Crystal  Symmetry  Case  Functional  Remark  Result  measured
orthorhombic RbHS  Cmcm, No. 63  at 1.5 GPa  HSE06 hybrid DFT  -  calculated E$_g$ 4.31 eV  -
orthorhombic ZnPt$_2$In  Cmcm, No. 63  -  SevenNet-0 (machine-learned potential)  -  heat of formation -0.47 eV atom⁻¹  -
trigonal GaAlBAs$_3$  P3m1, No. 156  -  TM  -  directionally averaged hole effective mass (harmonic mean) 0.176 m0  -
LiBiS2  R-3m  -1.5% biaxial strain in the (0001) plane  SevenNet-0 (machine-learned potential)  -  mean atomic volume 21.4 A^3/atom  -
4H-Ag  -  -2.4% uniaxial strain along [11-20]  MACE-MPA-0 (machine-learned potential)  -  mean atomic volume 17.9 A^3/atom  unstrained Ag (P63/mmc): volume 18.04 Å³/atom (diffraction)
rhombohedral LiLaAg$_2$  R-3m, No. 166  -  HSE06 hybrid DFT  -  heat of formation -0.23 eV atom⁻¹  -
ZrVBr6  P-31m  -  r²SCAN+D3(BJ)  -  mean atomic volume 30.2 A^3/atom  -
triclinic VNIF$_3$  P-1, No. 2  -  HSE06+D3(BJ)  -  lowest zone-centre optic mode frequency (negative when imaginary) 48.86 1/cm  -
monoclinic ordered ScTa$_{0.5}$Nb$_{0.5}$O$_4$  C2, No. 5  -  vdW-DF-cx  doubtful  directionally averaged hole effective mass (harmonic mean) 2.291 m0  -
Ni4Ag  R-3m  -  PET-OMat-S (machine-learned potential)  -  lowest zone-centre optic mode frequency (negative when imaginary) 63.10 1/cm  -
tetragonal SrPdRuGe$_2$  I-4m2, No. 119  on the lattice of SrNiRuGe2  DFT (PBEsol)  -  intrinsic resistivity at 300 K 17.0 micro-ohm cm  -
rhombohedral Ca$_2$PI  R3m, No. 160  -  RPA@r²SCAN  -  heat of formation -1.59 eV atom⁻¹  -
trigonal AlBNP  P3m1, No. 156  at 20 GPa  r2SCAN meta-GGA  -  mean atomic volume 10.4 A^3/atom  -
MgTiZr2C  P4/mmm  on the lattice of MgScZr2C  r2SCAN meta-GGA  -  calculated E$_g$ 0.00 eV  -
monoclinic BePbSn$_2$Te$_4$  P2/m, No. 10  -  DFT (PBEsol)  -  mean atomic volume 28.6 A^3/atom  -
orthorhombic Mo$_3$AlGa$_2$Sb$_3$  Fmm2, No. 42  -0.8% biaxial strain in the (100) plane  WC  -  D(E) averaged from about 0.2 eV below to about 0.2 eV above E$_F$ 0.149 states/eV per atom  -